Fe4CoPd5 [P4/mmm] by PET-OMat-S (machine-learned potential) → elastic constant C44 96.88 GPa, Voigt-Reuss-Hill Poisson ratio ν_VRH 0.274, aggregate compressional wave velocity VP 4.942 km s⁻¹, polycrystalline shear wave velocity 2.756 km s⁻¹, Debye temperature from elastic constants 381.9 K
Cs2PdC2 [P-3m1] by PET-OMAD-S (machine-learned potential) → elastic constant C44 3.03 GPa, Voigt-Reuss-Hill Poisson ratio ν_VRH 0.337
wurtzite gallium mononitride [P6_3mc] by PW91 → elastic constant C44 85.79 GPa, Voigt-Reuss-Hill Poisson ratio ν_VRH 0.273, empirically estimated Vickers hardness 15.04 GPa, aggregate compressional wave velocity VP 7.446 km s⁻¹, polycrystalline shear wave velocity 4.163 km s⁻¹, Debye temperature from elastic constants 601.0 K; vs lab value: C44 = 105 GPa (single crystal, 300 K), Poisson's ratio = 0.183 (298 K), Vickers hardness = 12 GPa (wurtzite, single crystal, 2 N load, average, as-grown, Vickers indentation), longitudinal speed of sound = 7.8 km/s (from the single-crystal elastic constants), transverse speed of sound = 4.444 km/s (single crystal, average of measured single-crystal elastic constants), Debye temperature = 600 K (wurtzite)
B2 VRu [Pm-3m] by DFT (r2SCAN) → elastic constant C44 103.3 GPa
HfTa8AlC6 [P-6m2] by MACE-MPA-0 (machine-learned potential) → elastic constant C44 62.75 GPa
CdZn2O3 [P3m1] by PET-OMAD-S (machine-learned potential) → elastic constant C44 22.66 GPa, Voigt-Reuss-Hill Poisson ratio ν_VRH 0.391, aggregate compressional wave velocity VP 5.146 km s⁻¹, polycrystalline shear wave velocity 2.178 km s⁻¹, Debye temperature from elastic constants 311.0 K
NaCl-type indium monophosphide by DFT-PBEsol → elastic constant C44 29.48 GPa, Voigt-Reuss-Hill Poisson ratio ν_VRH 0.294, aggregate compressional wave velocity VP 4.851 km s⁻¹, polycrystalline shear wave velocity 2.619 km s⁻¹, Debye temperature from elastic constants 319.1 K; vs lab value: InP (F-43m): longitudinal speed of sound = 5.16 km/s, transverse speed of sound = 3.1 km/s; InP (cubic, F-43m): Debye temperature = 420 K (300 K); InP (zincblende, F-43m): Poisson's ratio = 0.369 (300 K, stress and strain within {111} plane; derived from measured elastic constants, ultrasonic wave velocity)
copper aluminium ditelluride [P3m1] by DFT-PBEsol (remark: doubtful) → elastic constant C44 15.33 GPa, Voigt-Reuss-Hill Poisson ratio ν_VRH 0.378, aggregate compressional wave velocity VP 3.746 km s⁻¹, polycrystalline shear wave velocity 1.658 km s⁻¹, Debye temperature from elastic constants 185.6 K; vs lab value: CuAlTe2 (chalcopyrite, I-42d): Debye temperature = 303 K
KSnF3 [Pm-3m] by DFT-PBE → elastic constant C44 7.27 GPa, Voigt-Reuss-Hill Poisson ratio ν_VRH 0.348, aggregate compressional wave velocity VP 4.231 km s⁻¹, polycrystalline shear wave velocity 2.041 km s⁻¹, Debye temperature from elastic constants 245.9 K
ordered Na0.5Li0.5S [P6_3/mmc] by PET-OMAD-S (machine-learned potential) → elastic constant C44 3.51 GPa
Sc6GaAlN8 [P3m1] by MACE-MPA-0 (machine-learned potential) (remark: doubtful) → elastic constant C44 118.0 GPa, Voigt-Reuss-Hill Poisson ratio ν_VRH 0.301, aggregate compressional wave velocity VP 8.067 km s⁻¹, polycrystalline shear wave velocity 4.304 km s⁻¹, Debye temperature from elastic constants 612.0 K
Cu5Pt3 [P-6m2] by SevenNet-0 (machine-learned potential) → elastic constant C44 23.59 GPa, Voigt-Reuss-Hill Poisson ratio ν_VRH 0.420, aggregate compressional wave velocity VP 3.909 km s⁻¹, polycrystalline shear wave velocity 1.451 km s⁻¹, Debye temperature from elastic constants 202.6 K